First-principles data

r²SCAN predicts that KFeS2 (C2/c, monoclinic) has a density of 2.64 g/cm³ and a cohesive energy of 3.90 eV/atom. Measurements on KFeS2 (C2/c) find a density of 2.66 g/cm³ (X-ray density, X-ray diffraction). r2SCAN+U gives CoO2 (Pa-3) a volume of 9.5 Å³ per atom. Experimentally, CoO2 (Cm) has a volume of 10.12 Å³/atom (diffraction). r²SCAN predicts that Rb2PdBrF3 (Amm2) has a volume of 22.6 Å³ per atom. r2SCAN+D3 predicts that LiLuO2 (I41/amd) has a density of 7.63 g/cm³ and an energy above competing phases of 8 meV/atom.